{"compound": "ScNbO4 (scandium niobate)", "space_group": "Cmmm", "method": "PBE", "CBM effective mass [mₑ]": 0.87}
{"compound": "HgAl2SiO6", "space_group": "P-3m1", "method": "rSCAN", "CBM effective mass [mₑ]": 0.31}
{"compound": "Au3TaS2Te2", "space_group": "Cmm2", "system": "under biaxial strain of -2.4% in the (010) plane, other dimensions fixed", "method": "PBE", "CBM effective mass [mₑ]": 0.25}
{"compound": "TaNbO5", "space_group": "Pmn21", "method": "PBE", "CBM effective mass [mₑ]": 0.61}
{"compound": "PbSrTi2O6", "space_group": "P4/mmm", "system": "at 5 GPa", "method": "revTPSS", "remark": "doubtful", "CBM effective mass [mₑ]": 0.60}
{"compound": "Tl3AsS3", "space_group": "R3m", "system": "applied [0001]–[11-20] shear of +4.5%", "method": "GLLB-SC", "CBM effective mass [mₑ]": 0.38}
{"compound": "SrSnO3 (strontium stannate)", "space_group": "Imma", "method": "AM05", "CBM effective mass [mₑ]": 0.35}
{"compound": "ordered ZnS0.75Se0.25", "space_group": "P3m1", "system": "-1% uniaxial strain parallel to [11-20]", "method": "PBEsol", "CBM effective mass [mₑ]": 0.15}
{"compound": "ZnSiN2 (zinc silicon nitride)", "space_group": "R3m", "method": "PBE", "CBM effective mass [mₑ]": 0.20}
{"compound": "ordered Sc0.25In0.5Al0.25N", "space_group": "P3m1", "method": "LDA", "CBM effective mass [mₑ]": 0.19}
{"compound": "ordered Hf0.5Ti0.5O2", "space_group": "P-4m2", "method": "LDA", "remark": "doubtful", "CBM effective mass [mₑ]": 0.96}
{"compound": "Cu2InAlO4", "space_group": "C2/m", "system": "+1% biaxial strain in the (001) plane, other dimensions held", "method": "AM05", "CBM effective mass [mₑ]": 0.50}
{"compound": "ordered Sn0.125Si0.375Ge0.5", "space_group": "P-4m2", "method": "PBE", "remark": "doubtful: the gap is so narrow that the bands may be inverted", "CBM effective mass [mₑ]": 0.14}
{"compound": "Ga5P3As2", "space_group": "R3m", "method": "PBEsol+D3(BJ)", "CBM effective mass [mₑ]": 0.19}
{"compound": "K4ZnP2", "space_group": "R-3m", "system": "applied [0001]–[1-100] shear of +1.5%", "method": "PBE", "CBM effective mass [mₑ]": 0.27}
{"compound": "BaHfSi3O9", "space_group": "P-6c2", "system": "+0.8% biaxial strain in the (0001) plane", "method": "r²SCAN", "CBM effective mass [mₑ]": 0.63}
{"compound": "InGaP2", "space_group": "P-4m2", "measured": "InGaP2 (alloy, F-43m): electron mass = 0.092 m_e (film, optically detected cyclotron resonance)", "method": "revPBE+D3(BJ)", "CBM effective mass [mₑ]": 0.07}
{"compound": "GaAl2N3", "space_group": "Cm", "method": "PBE", "CBM effective mass [mₑ]": 0.26}
{"compound": "Sn2ZrPbO6", "space_group": "P4/mmm", "method": "PBEsol", "CBM effective mass [mₑ]": 0.25}
{"compound": "ScGe2SbTe5", "space_group": "P3m1", "method": "PBE", "CBM effective mass [mₑ]": 0.26}
{"compound": "ordered PbZr0.5Ti0.5O3", "space_group": "Pmm2", "system": "ε_biax = -1.5% in the (001) plane", "method": "PBE", "remark": "doubtful", "CBM effective mass [mₑ]": 1.09}
{"compound": "stishovite (silicon dioxide)", "measured": "SiO2 (amorphous): electron mass = 0.5 m_e (film, tunnelling effective mass, thermally grown thin oxide, Fowler-Nordheim tunnelling)", "method": "RPBE", "CBM effective mass [mₑ]": 0.41}
{"compound": "RbAlO2 (rubidium aluminate)", "space_group": "Fd-3m", "system": "ε_biax = +1.5% in the (110) plane", "method": "PBE", "CBM effective mass [mₑ]": 0.39}
{"compound": "PbSiBr6", "space_group": "C2", "method": "revPBE+D3(BJ)", "remark": "doubtful", "CBM effective mass [mₑ]": 1.66}